Simulation summary

CH4 (I-43m) / HSE06+D3 (remark: doubtful: two programs disagree under rVV10) / a: 4.545 Å
rhombohedral CrGaB2O6 (R-3), uniaxial strain ε = +2.25% along [0001] / PBEsol / a: 4.562 Å / c-axis lattice parameter: 14.49 Å / mass density: 4.567 g/cm^3 / average nearest-neighbour interatomic distance: 1.506 Å / shortest Cr–X distance (X in the first shell): 1.996 Å / longest Cr–neighbour distance in the first coordination sphere: 1.996 Å
NiAu3In (I4mm) / r2SCAN / a: 3.131 Å / c-axis lattice parameter: 17.24 Å / mass density: 15.02 g/cm^3 / average nearest-neighbour interatomic distance: 2.753 Å / shortest In–X distance (X in the first shell): 2.932 Å / longest In–neighbour distance in the first coordination sphere: 3.785 Å
Bi-I, uniaxial strain ε = +0.75% along [11-20] / r2SCAN / a: 4.535 Å / c-axis lattice parameter: 12.31 Å / mass density: 9.446 g/cm^3 / average nearest-neighbour interatomic distance: 3.072 Å / shortest Bi–X distance (X in the first shell): 3.072 Å / longest Bi–neighbour distance in the first coordination sphere: 3.627 Å; vs experiment: unstrained Bi (R-3m): a = 4.55, c = 11.85 Å, density = 9.7 g/cm³ (293 K)
orthorhombic V3WCN2 (Imm2), (010) biaxial strain, ε = +1.2% / r2SCAN / a: 4.150 Å / unit-cell parameter b: 4.126 Å / c-axis lattice parameter: 8.307 Å / mass density: 8.794 g/cm^3 / average nearest-neighbour interatomic distance: 2.048 Å / shortest N–X distance (X in the first shell): 2.056 Å
In3GaAs2Sb2 (Fmm2), +1.5% biaxial strain in the (001) plane / PBEsol / a: 8.862 Å / unit-cell parameter b: 8.907 Å / c-axis lattice parameter: 12.18 Å / mass density: 5.579 g/cm^3 / average nearest-neighbour interatomic distance: 2.610 Å / shortest In–X distance (X in the first shell): 2.667 Å
rutile VO2 (P42/mnm), uniaxial strain ε = +1.5% along [110] / r2SCAN / a: 4.580 Å / c-axis lattice parameter: 2.823 Å / mass density: 4.651 g/cm^3 / average nearest-neighbour interatomic distance: 1.914 Å / shortest O–X distance (X in the first shell): 1.909 Å / longest O–neighbour distance in the first coordination sphere: 1.962 Å; vs experiment: unstrained VO2 (C4 (rutile type), P42/mnm): density = 4.65 g/cm³; unstrained VO2 (rutile, P42/mnm): a = 4.53, c = 2.869 Å (high-temperature tetragonal phase)
monoclinic C6H8N2O2 (P21/c), at 1.5 GPa / HSE06+D3 / a: 3.835 Å / unit-cell parameter b: 8.727 Å / c-axis lattice parameter: 8.688 Å / mass density: 1.632 g/cm^3 / average nearest-neighbour interatomic distance: 1.160 Å / shortest C–X distance (X in the first shell): 1.082 Å; vs experiment: C6H8N2O2 (P21/c): a = 3.997, b = 8.918, c = 8.925 Å (single crystal, 173 K, single-crystal X-ray diffraction, on the paper's own axes)